First-principles data

- NaInTe<sub>2</sub> in R-3m: r2SCAN+rVV10 volume 30 Å³/atom; vs expt.: NaInTe2 (I4/mcm): volume 31.53 Å³/atom (diffraction)
- CuSe (cupric selenide) in P6<sub>3</sub>mc: r2SCAN+rVV10 volume 20 Å³/atom; vs expt.: CuSe (P63/mmc): volume 19.31 Å³/atom (diffraction)
- Ni<sub>5</sub>Pt<sub>3</sub>O<sub>12</sub> in R-3: r²SCAN volume 10 Å³/atom
- Ag<sub>3</sub>TaTe<sub>3</sub>Se in Cmc2<sub>1</sub>: r²SCAN volume 33 Å³/atom
- Sc<sub>2</sub>Hf<sub>5</sub>NbN<sub>8</sub> in P-3m1: r²SCAN volume 11 Å³/atom
- Ba<sub>2</sub>LuHfHO<sub>5</sub> in Pma2: r²SCAN volume 15 Å³/atom
- Ir<sub>8</sub>Zn<sub>7</sub>B<sub>2</sub> in I4/mmm: r²SCAN volume 13 Å³/atom
- Mg<sub>4</sub>VO<sub>5</sub> in I4/m: HSE volume 9 Å³/atom
- Mg<sub>2</sub>ZrRh<sub>2</sub> in I4/mmm: r²SCAN volume 17 Å³/atom
- Ca2N in Pa-3: r2SCAN+rVV10 volume 19 Å³/atom; vs expt.: Ca2N (R-3m): volume 24.02 Å³/atom (298 K, diffraction)
- Hf<sub>6</sub>C<sub>2</sub>N<sub>5</sub> in R-3m, spin polarization neglected: r²SCAN volume 12 Å³/atom
- Ti<sub>2</sub>TaO<sub>5</sub>N in I4<sub>1</sub>md: HSE volume 12 Å³/atom